First-principles data

## beta-gallium(III) oxide
HSEsol results
clamped-ion dielectric permittivity ε(∞): 3.59
expt.: electronic permittivity 3.7 (from n squared)

## Cr2GeC MAX phase (P63/mmc)
r2SCAN+D3 results
remark: in its own antiferromagnetic order
magnetic moment: 0.00 Bohr magnetons per atom

## Rb2ZrF6 (P-3m1)
DFT (r2SCAN) results
remark: the highest of several in any direction
Γ-point LO phonon wavenumber: 583 1/cm

## B11 ZrAg (P4/nmm)
BLYP results
atomic volume: 21.3 Å³/atom
expt.: volume 19.85 Å³/atom (diffraction)

## CuSO4·5H2O (P-1)
revTPSS results
Cu spin moment: 0.72 μ_B

## rock-salt CaSe (Fm-3m)
r2SCAN+D3 results
remark: of the electrons alone, at long wavelengths
refractive index n: 2.26
optical birefringence: 0.000
expt.: refractive index 2.274 (B1, at 589 nm)

## rock-salt YbSe (Fm-3m)
revTPSS results
C33: 162 GPa
C44: 29.9 GPa
C66: 29.9 GPa

## Mo2Bi2O9 (P2_1/c)
PBE+D3 results
remark: D3 may have made this false; the highest of several in any direction
Γ-point LO phonon wavenumber: 901 1/cm